[r2SCAN] Ca2TiReO6 in P2_1/c: volume per atom = 11.4 Å³/atom
[r2SCAN] berlinite (AlPO4): volume per atom = 12.9 Å³/atom; vs experimental value: volume 12.86 Å³/atom (diffraction)
[r2SCAN] Rb2HgBeF6 in Fm-3m: volume per atom = 13.9 Å³/atom
[r2SCAN] RhCd in Pm-3m: volume per atom = 16.3 Å³/atom
[r2SCAN] Ag2PdBr6 in C2: volume per atom = 28.0 Å³/atom
[r2SCAN] LiLaTi2O6 in R3: volume per atom = 12.8 Å³/atom
[r2SCANh] Mg2TiO4 in P4_122: volume per atom = 10.6 Å³/atom
[r2SCAN] Ni2FeSe4 in I-42m: volume per atom = 22.1 Å³/atom
[r2SCAN] Ti2Cd5Zn2B2 in P-6m2: volume per atom = 16.2 Å³/atom
[r2SCAN] Mn2NiAl2 in I4/mmm: volume per atom = 12.7 Å³/atom
[r2SCAN] cubic RbClO4 in F-43m: volume per atom = 18.4 Å³/atom; vs experimental value: volume 18.65 Å³/atom (diffraction)
[r2SCAN] CoBe5 in P-3m1: volume per atom = 8.2 Å³/atom
[r2SCAN] K2HgNiF6 in Fm-3m: volume per atom = 15.4 Å³/atom
[PBE] Lu6FeSb2 in P-62m: volume per atom = 25.1 Å³/atom; vs experimental value: volume 24.87 Å³/atom (diffraction)
[r2SCAN+U] FeMoF6 in I4/m: volume per atom = 15.0 Å³/atom
[r2SCAN] LuAgF4 in P-6: volume per atom = 12.4 Å³/atom
[r2SCAN] EuZnAlO4 in R3m: volume per atom = 12.3 Å³/atom
[r2SCAN] ordered Rb0.5Na0.5N3 in C2/m: volume per atom = 18.1 Å³/atom
[r2SCAN] SrMnNiP2 in P4/nmm: volume per atom = 18.3 Å³/atom
[r2SCAN+U+rVV10] cubic CsMnF3 in Pm-3m: volume per atom = 16.0 Å³/atom
[r2SCAN+rVV10] IrSeBr in Pnma: volume per atom = 21.1 Å³/atom
[r2SCAN+U+rVV10] KVMoF6 in Pmmm: volume per atom = 15.5 Å³/atom
[PBE] TmPt2Al in Fm-3m: volume per atom = 17.7 Å³/atom
[r2SCAN+rVV10] KNa5O3 in P3m1: volume per atom = 15.3 Å³/atom